Q: What does GGA-PBEsol give for monoclinic Ag₂MgSiTeS₃ (space group Cm) (temperature: 300)?
A: The c-axis lattice thermal conductivity at 300 K (BTE, PBEsol) is 0.56 W/m-K.

Q: What does G₀W₀@r²SCAN (with r²SCAN's spin-orbit coupling added) give for orthorhombic Sb(TeO₃)Cl (space group Pnma)?
A: The calculated direct QP gap (G₀W₀+SOC) is 5.21 eV and the calculated Eg,dir − Eg (G0W0+SOC) is 0.08 eV.

Q: What does the Boltzmann equation for a metal (on r²SCAN's electron-phonon coupling, with PBEsol's spin-orbit correction) give for Zr2Ta2C3 (space group C2/m)?
A: The conduction-electron mean free path at 300 K calculated with r2SCAN plus any correction for spin-orbit interaction is 8.7 nm, the r2SCAN electron-phonon resistivity at 300 K, SOC-corrected where applicable is 21.83 micro-ohm cm, the r2SCAN square-wire resistivity ρ (w = 8 nm, T = 300 K, any SOC correction included) is 29.0 micro-ohm cm, the Drude momentum relaxation time of electrons at 300 K in r2SCAN, with any spin-orbit coupling correction included is 14.7 fs, the electrical resistivity anisotropy ratio (max/min) is 2.17 and the electron-phonon resistivity at 300 K along the direction of highest conductivity is 14.84 micro-ohm cm.

Q: What does r²SCAN+rVV10, from the Fermi surface give for tetragonal Ca₄MgSn₃ (space group I4/mcm)?
A: The directionally averaged Drude plasma energy is 1.86 eV.

Task: estimate the r²SCAN result for orthorhombic K₂MgS₂ (space group Ibam).
Answer: G-modulus 12 GPa and Young's modulus E 31 GPa

Q: What does Boltzmann equation in the hybrid HSE06 give for Ag2CdSnTe4 (space group I-42m)?
A: The HSE06 BTE fraction of phonon thermal conductivity arising from intermode tunneling at 300 K is 5.12 %, the κph anisotropy ratio (max/min, 300 K, HSE06-BTE) is 1.24, the smallest eigenvalue of κ_lat (HSE06, phonon BTE, T = 300 K) is 1.46 W/m-K, the mean relative phonon linewidth at 300 K (BTE, HSE06) is 5.25 % and the Tr(κph)/3 at 300 K at the HSE06 level is 1.7 W/m-K.

Task: estimate the r²SCAN result for orthorhombic MgMnFe (space group Amm2).
Answer: formation energy from the elements 0.13 eV/atom

Task: estimate the phonons alone in r²SCAN, at 300 K result for rhombohedral Sc₃Ti₅N₈ (space group R3̄m) (spin-orbit: if heavy).
Answer: ρph(300 K) 23.23 micro-ohm cm and conduction-electron mean free path at 300 K calculated with r2SCAN plus any correction for spin-orbit interaction 4.6 nm

Task: estimate the r²SCAN+rVV10 result for tetragonal SrNdAlO₄ (space group I4mm).
Answer: formation energy from the elements -3.51 eV/atom

Task: estimate the r²SCAN+rVV10 result for the (21-30) surface of CaIn2P2 (space group P63/mmc).
Answer: specific surface energy 0.99 J m-2

Task: estimate the r²SCAN+rVV10 result for Bi3OTe3 (space group P63/m).
Answer: crystal density 7.48 g/cm3, decomposition energy (negative if stable) 133 meV atom⁻¹, cohesion energy 2.94 eV/atom and total DOS at the Fermi energy 0.17 per eV per atom

Task: estimate the r²SCAN+U result for orthorhombic NaCu₃O₂ (space group Ibam).
Answer: bulk modulus 86 GPa

Task: estimate the r²SCAN result for MgGa2SiN4 (space group I-42m).
Answer: formation energy from the elements -0.98 eV/atom

Q: What does HSE06 give for cubic ordered Cd₀.₂₅Zn₀.₇₅S (space group P4̄3m)?
A: The calculated direct band gap is 2.94 eV.
In experiments on Cd0.25Zn0.75S (alloy, P63mc), the band gap is 3.2 eV (film, optical absorption).

Q: What does r²SCAN give for hexagonal SrCu (space group P6₃/mmc)?
A: The r2SCAN square-wire resistivity ρ (w = 8 nm, T = 300 K, any SOC correction included) is 26.0 micro-ohm cm, the Drude momentum relaxation time of electrons at 300 K in r2SCAN, with any spin-orbit coupling correction included is 26.4 fs, the phonon contribution to the resistivity at 77 K from Ziman's formula with the r2SCAN functional and any spin-orbit coupling (SOC) correction is 2.35 micro-ohm cm, the ωp (r2SCAN + SOC correction, if any) is 3.95 eV, the d ln ρe-ph/dT at T = 300 K (r2SCAN, SOC-corrected where applicable) is 0.347 % per K and the electrical resistivity anisotropy ratio (max/min) is 1.05.

Q: What does r²SCAN0 give for β-HfB₂O₅?
A: The volume is 8.4 Å³/atom.

Task: estimate the HSE06, on the structure from r²SCAN, of the electrons alone, at long wavelengths result for zinc-blende aluminium phosphide (space group F4̄3m).
Answer: HSE06 birefringence 0.000 and n (HSE06) 2.686
Experiment gives it a refractive index of 3 (zincblende, at 500 nm).

Q: What does r²SCAN give for orthorhombic Y₃AlO₆ (space group Cmc2₁)?
A: The LTC in the direction of easiest heat flow at 300 K from the phonon Boltzmann equation at the r2SCAN level is 6.57 W/m-K.

Q: What does r²SCAN, with independent particles give for cubic Ho₆Tl₂C (space group Fm3̄m)?
A: The film extinction coefficient at 193 nm is 1.75 and the thin-film refractive index (n) at λ = 193 nm is 0.78.

Q: What does r²SCAN+U give for a (111)-oriented surface of tetragonal CsTlMnCl₄ (space group P4/nmm)?
A: The specific surface energy is 0.21 J m-2.

Task: estimate the HSE06 result for tetragonal AgMg₂InTe₄ (space group I4̄2m) (temperature: 300).
Answer: κL along the highest-κL direction (BTE, HSE06, 300 K) 3.29 W/m-K, direction-averaged LTC in the isotopically pure limit at 300 K (phonon BTE at the HSE06 level) 3.31 W/m-K, four-phonon scattering fraction for heat-carrying phonons at 300 K (BTE, HSE06) 25.7 %, Λ at κ_cum/κL = 0.5 (HSE06 phonon BTE, 300 K) 118.9 nm, BTE-calculated a-axis lattice thermal conductivity κL at T = 300 K at the HSE06 level 3.29 W/m-K and κL along b at 300 K (BTE, HSE06) 3.29 W/m-K

Q: What does HSE06 give for triclinic La₂W₂O₉ (space group P1̄)?
A: The calculated direct band gap is 4.51 eV.

Q: What does HSE06 give for tetragonal Sc₂IrO₆ (space group P4₂/mnm)?
A: The calculated direct band gap is 1.58 eV.

Q: What does r²SCAN give for orthorhombic K₂Zn₃Se₄ (space group Ibam)?
A: The volume is 25.8 Å³/atom.